Simulation summary

crystal & symmetry & system & theory & remark & result & measured \\
\hline
SnGe$_2$SSe$_2$ & P3m1 & Sn$_\text{Ge}^{×}$ defect (next to 3 S and 3 Se), relative to the pure elements, supercell of 24 atoms & PBEsol & - & formation energy -0.31 eV & - \\
CoCu (11$\bar{2}$0) surface & P$\bar{6}$m2 & 9.9 Å thick layer & PBEsol & - & near-Fermi-level density of states (DOS, window half-width ≈ 0.2 eV) 1.104 states/eV per atom; spin polarization around the Fermi energy -70.74 %; max. atomic spin moment m$_s$ 1.807 μB & - \\
Ga2AsN & P-4m2 & - & r2SCAN+D4 & - & average volume per atom 16.3 A^3/atom & - \\
rhombohedral LiNbO$_3$ (11$\bar{2}$0) surface & R3c & 7.7 Å thick layer & PBEsol & - & electron affinity χ 4.30 eV & LiNbO3 (R3c): electron affinity = 1.5 eV \\
YFeNi$_3$Pt & P$\bar{6}$m2 & - & r²SCAN & - & calculated band gap 0.00 eV & - \\
In3AlGa2Zn3O12 & Cm & - & PBE & doubtful & hole effective mass (harmonic mean over directions) 1.252 m0 & - \\
Cd$_4$Se$_3$Te & P3m1 & Vac$_\text{Te}^{×}$ defect, relative to the pure elements, supercell of 32 atoms & LDA & doubtful: it includes the strain energy of another functional's geometry & formation energy 3.18 eV & - \\
HfNbC$_2$ (11$\bar{2}$0) surface & R$\bar{3}$m & 8.0 Å thick layer & PBE & - & vacuum work function 3.61 eV & - \\
Hf$_4$PdCd & C2/m & - & PBE & - & near-Fermi-level density of states (DOS, window half-width ≈ 0.2 eV) 0.515 states/eV per atom & - \\
In5GaAs6 & Pm & - & PBE & - & a-axis lattice constant 7.489 Å; unit cell dimension b 4.316 Å; unit-cell parameter c 10.57 Å & - \\
ZrTe$_5$ & Cmcm & - & HSEsol & - & calculated HOMO-LUMO gap 0.029 eV & - \\
GaAl3O6 & R3 & Si substituting for Al (site 1 of 3), 16.7% Si & PBE & doubtful & net spin magnetization integrated over the cell 0.440 μB; max. atomic spin moment m$_s$ 0.200 μB & - \\
Zr2NbC2N & P-3m1 & (10-10) surface, 8.4 Å film & PBEsol & - & E$_{surf}$ 3.54 J m⁻² & - \\
zinc blende ZnSe (110) surface & - & 6.0 Å thick layer & PBEsol & - & valence band maximum below the vacuum level 5.67 eV & ionisation energy = 6.82 eV ((110) face) \\
AlInN$_2$ & P$\bar{4}$m2 & - & SevenNet-l3i5 (machine-learned potential) & - & bulk modulus 156 GPa & - \\
α-SrSi$_2$ & - & Ge$_\text{Si}$ defect, 6.25% Ge doping & TASK & doubtful: differences from other cells or methods may come from unequal k-meshes, smearings or other settings & calculated largest eigenvalue gap in the neighborhood of the Fermi level 0.326 eV; calculated HOMO-LUMO gap 0.326 eV & undoped SrSi2 (P4332): band gap = 0.04 eV (polycrystal, electrical transport) \\
AlP & Imm2 & Vac$_\text{Al}^{×}$ defect, 32-atom supercell at -1% (110) epitaxial strain & PBEsol+D3(BJ) & doubtful: the moment doesn't fit the electron count, so bands are partly filled on this k-mesh & net spin magnetization integrated over the cell 1.889 μB; max. atomic spin moment m$_s$ 0.151 μB & - \\
C15 ZrW$_2$ & - & Sc$_\text{Zr}$ defect, 25% Sc doping & PBE & - & near-Fermi-level density of states (DOS, window half-width ≈ 0.4 eV) 0.602 states/eV per atom & - \\
WC-type NbN & - & S$_\text{N}$ defect, substituted fraction x = 1/18 & PBE & doubtful: it includes the strain energy of another functional's geometry & substitution energy E$_{sub}$ 2.08 eV & - \\
Zr$_2$N & P4$_2$/mnm & O$_\text{N}$ defect, 12.5% O doping & r2SCAN+rVV10 & - & near-Fermi-level density of states (DOS, window half-width ≈ 0.4 eV) 0.452 states/eV per atom & - \\
cerussite (PbCO$_3$) & - & (010) facet, 10.3 Å thick layer & PBE & doubtful: it includes the strain energy of another functional's geometry & E$_{surf}$ 0.32 J m⁻² & - \\
LuF$_3$ & P$\bar{3}$m1 & Cd$_\text{Lu}$ defect, biaxial ε$_∥$ = +1.2% on (0001), doping level 1/9 & PBE & - & max. atomic spin moment m$_s$ 0.078 μB & - \\
Mg2SSe & R3m & - & PW91 & - & calculated band gap 2.86 eV & - \\
In$_2$GaAl$_3$Sb$_5$As & Cm & - & r²SCAN & - & average volume per atom 30.1 A^3/atom & - \\